Calculated properties

With DFT-LDA, we obtain for fluorite-type LuH2 (+1.5% equibiaxial strain in (110), other strain components zero) a D(E) averaged from about 0.2 eV below to about 0.2 eV above EF of 0.197 states/eV per atom, a mean Fermi speed of 7.017 10⁵ m/s, a strain energy of 3.374 meV per atom and a mean in-plane normal stress in the tension-positive convention of 3.599 GPa.

With HSE06@PBE, we obtain for a sheet of hafnium selenide (HfSe2) (+2.4% in-plane uniaxial strain perpendicular to the shortest lattice vector) a calculated energy gap of 1.2 eV.

Calculations on Ga2NP [P3m1] with GGA-PBEsol yield an atomic volume of 16 Å^3/atom.

With mBJ, we obtain for cadmium titanium tin oxide (Cd2TiSnO6) [R3] (+1.6% biaxial strain parallel to (0001)) a calculated Eg^dir of 3.838 eV.

With TPSS, we obtain for Pt5S4 [P21/c] (remark: doubtful: it includes the strain energy of another functional's geometry) a ΔHf of -0.2 eV atom⁻¹.

With BLYP, we obtain for W2Ta2Si3Ge [Pmm2] (remark: doubtful: it relaxed to a cell whose proportions differ from the given one's by over 8%) a ΔHf of 0.1 eV atom⁻¹.

With mBJ, we obtain for lead titanium tin oxide (Pb2TiSnO6) [Fm-3m] (under uniaxial strain of +2% in the [110] direction, other dimensions fixed) a calculated Eg^dir of 3.051 eV.

With GGA-PBEsol, we obtain for ordered Hf0.75Zr0.25O2 [P-4m2] (+1.5% equibiaxial strain in (100), other strain components zero) an average nearest-neighbor distance ⟨dNN⟩ of 2.062 Å, a shortest Zr nearest-neighbour distance of 2.065 Å and a longest Zr bond length in the first coordination shell of 2.080 Å.

Calculations on gallium aluminum oxide (GaAlO3) [R3m] with SCAN yield an atomic volume of 9 Å^3/atom.

With GGA-PBE, we obtain for ordered Hf0.5Zr0.5O2 [Pc] (at 4 GPa) a calculated energy gap of 3.9 eV.

With HSE06@PBE, we obtain for AsF5 [I4/m] (at 0.5 GPa) a calculated energy gap of 6.0 eV.

With HSE06@PBE, we obtain for magnesium cadmium mercury telluride (MgCd2HgTe4) [Pm] a calculated energy gap of 1.4 eV.

Calculations on barium tantalum sulfide (BaTaS3) [P63/mmc] with GGA-PBEsol yield an atomic volume of 22 Å^3/atom. When BaTaS3 (P63/mmc) is measured, the volume is 23.31 Å³/atom (diffraction).

Calculations on vanadium silicide (VSi) [Cmmm] with PET-OMat-S (machine-learned potential) yield an atomic volume of 13 Å^3/atom.

Calculations on ordered Sn0.25Ge0.75 [P-4m2] with GGA-PBEsol yield a D(E) averaged from about 0.2 eV below to about 0.2 eV above EF of 0.053 states/eV per atom.

With GGA-PBEsol, we obtain for titanium nickel silicide (Ti7NiSi8) [Pm] (-0.75% biaxial strain parallel to (001)) a cell parameter a of 6.272 Å, a unit-cell parameter b of 3.602 Å, a c-axis lattice parameter of 10.00 Å, a density of 4.548 g/cm3, an average nearest-neighbor distance ⟨dNN⟩ of 2.439 Å and a shortest Ni nearest-neighbour distance of 2.280 Å.

Calculations on Ba2ZrTiO6 [P4/mmm] with DFT-LDA (remark: doubtful) yield a directionally averaged hole effective mass (harmonic mean) of 1.274 m_e.

With r²SCAN+D3(BJ), we obtain for Mg3STe2 [P-3m1] an average electron effective mass of 0.27 m_e.

With GGA-PBE, we obtain for lanthanum nickel oxide (La2NiO4) [Fmmm] a calculated energy gap of 0.5 eV. Measurements on La2NiO4 (phase not stated) find an optical gap of 4.0 eV (charge-transfer gap, approximate).

Calculations on polar orthorhombic ZrO2 (-0.5% biaxial strain parallel to (001)) with GGA-PBEsol yield a softest optical mode frequency at q = 0 (negative if unstable) of 125.0 cm^-1.

Calculations on AlB2Sb3 [Cmcm] with r²SCAN+rVV10 yield a calculated energy gap of 0.0 eV.

With MS2, we obtain for lead tin oxide (PbSnO3) [P4mm] (at 4 GPa) (remark: doubtful: it includes the strain energy of another functional's geometry) a H − H(Pm-3m) of -16.52 meV per atom.

With DFT-LDA, we obtain for TiN [P63/mmc] a density of 5.471 g/cm3, an average nearest-neighbor distance ⟨dNN⟩ of 2.104 Å, a cell parameter a of 2.883 Å, a c-axis lattice parameter of 10.44 Å and a mean bond length between the Ti site and its 6 nearest neighbours of 2.115 Å. As measured, TiN (cubic, Fm-3m) has a density of 5.44 g/cm³ (theoretical (X-ray) density).

Calculations on Si with MACE-MPA-0 (machine-learned potential) yield a shear modulus (VRH average) of 49.16 GPa, a VRH-averaged elastic modulus E of 124.0 GPa, a C11 of 127.3 GPa, a C12 of 65.87 GPa, a C44 of 67.36 GPa and a Hill-averaged Poisson ratio of 0.261. Experiment gives it a shear modulus of 66.5 GPa, a Young's modulus of 160 GPa (300 K, nominal value), a C11 of 167.5 GPa (diamond), a C12 of 64 GPa (single crystal, 300 K), a C44 of 79.6 GPa (single crystal, 298 K, adiabatic) and a Poisson's ratio of 0.22 (polycrystal, polysilicon).

With GGA-PBEsol, we obtain for barium gallium hydride (BaGa2H2) [P-3m1] (+1.5% [0001] uniaxial strain) (remark: without LO-TO splitting) a highest Γ-point phonon frequency of 1400 cm^-1.

Calculations on strontium hafnium zirconium oxide (Sr2HfZrO6) [P4/mcc] with r²SCAN+rVV10 (remark: doubtful: it includes the strain energy of another functional's geometry) yield a ΔHf of -3.7 eV atom⁻¹.

With PBE+D3, we obtain for gold indium chloride (AuInCl4) [C2/m] (at 2 GPa) a calculated Eg^dir of 1.079 eV.

With PBE+D3, we obtain for pyrite-type ZnSe2 (-3% [110] uniaxial strain) a calculated energy gap of 0.6 eV.

Calculations on ordered Hf0.5Ti0.5O2 [I-4m2] (+1.5% biaxial strain parallel to (110)) with DFT-LDA (remark: doubtful) yield a directionally averaged hole effective mass (harmonic mean) of 2.636 m_e.

Calculations on SnSi3C4 [P-43m] (+1.6% uniaxial strain along [111]) with r²SCAN yield a directionally averaged hole effective mass (harmonic mean) of 0.592 m_e, a strain energy of 4.126 meV per atom and a uniaxial stress (tension positive) of 7.075 GPa.

Calculations on ordered PbS0.2Te0.8 [I4/mmm] (at 1 GPa) with GGA-PBEsol yield a cell parameter a of 4.464 Å, a c-axis lattice parameter of 31.44 Å, a density of 8.367 g/cm3, an average nearest-neighbor distance ⟨dNN⟩ of 3.082 Å, a shortest S nearest-neighbour distance of 2.912 Å and a longest S bond length in the first coordination shell of 3.157 Å.

Calculations on magnesium cadmium zinc oxide (MgCd2ZnO4) [Pm] with MACE-MPA-0 (machine-learned potential) (remark: without LO-TO splitting) yield a highest Γ-point phonon frequency of 514 cm^-1.